Simulation summary

P (elemental phosphorus) (No. 220) was studied in r2SCAN+rVV10, where its mean atomic volume equals 16.8 Å^3/atom. When P (Cmce) is measured, the volume is 19.03 Å³/atom (293 K, diffraction).